Calculations on NbZr3Si2Ge2 [Pm, #6] with GGA-PBE yield a DOS within ~0.2 eV of EF of 0.433 states/eV per atom.
With HSE06@PBE, we obtain for α-Si3N4 [P31c] (-2.25% biaxial strain in the (0001) plane) a computed direct gap Eg,dir of 6.621 eV. Experiment gives unstrained Si3N4 (P31c) an optical gap of 5.6 eV (powder, diffuse reflectance edge).
Calculations on SnSiC2 [P3m1, #156] with HSE06@PBE yield a computed direct gap Eg,dir of 3.295 eV.
With rev-vdW-DF2, we obtain for WC [P63mc, #186] a K0 of 273 GPa. In experiments on WC (hexagonal, P-6m2), the bulk modulus is 439 GPa.
With GGA-PBEsol, we obtain for AlB2-type NbB2 [P6/mmm] a θD^el of 880.5 K. In the lab, NbB2 (P6/mmm) shows a Debye temperature of 720 K (300 K).
Calculations on TiCoCu2 [P4mm, #99] with GGA-PBEsol yield a heat of formation of -0.12 eV/atom.
With PBEsol+D3(BJ), we obtain for NaCuInS3 [Imm2, #44] a computed band-gap energy of 0.00 eV.
With PBE+U, we obtain for NaMnVO4 [Pnma, #62] a volume per atom of 13.0 A^3/atom. Measurements on NaMnVO4 (Pnma) find a volume of 12.49 Å³/atom (293 K, diffraction).
Calculations on TiO2-II [Pbcn, #60] (+1.6% [001] uniaxial strain) with GGA-PBE yield a volume per atom of 10.6 A^3/atom. Experiment gives unstrained TiO2 (P42/mnm) a volume of 10.39 Å³/atom (300 K, diffraction).
With optB88-vdW, we obtain for SnPbGe3SiN8 [Pm, #6] a volume per atom of 13.8 A^3/atom.
Calculations on InAl4GaN6 [P3m1] (+3% biaxial strain in the (10-10) plane) with DFT-LDA yield an electron band mass of 0.29 m0.
Calculations on SnGe2SiO8 [Cmmm, #65] with MACE-MPA-0+D3(BJ) (machine-learned potential) yield a min. optical phonon freq. at Γ (imag. as negative) of 154.6 cm⁻¹.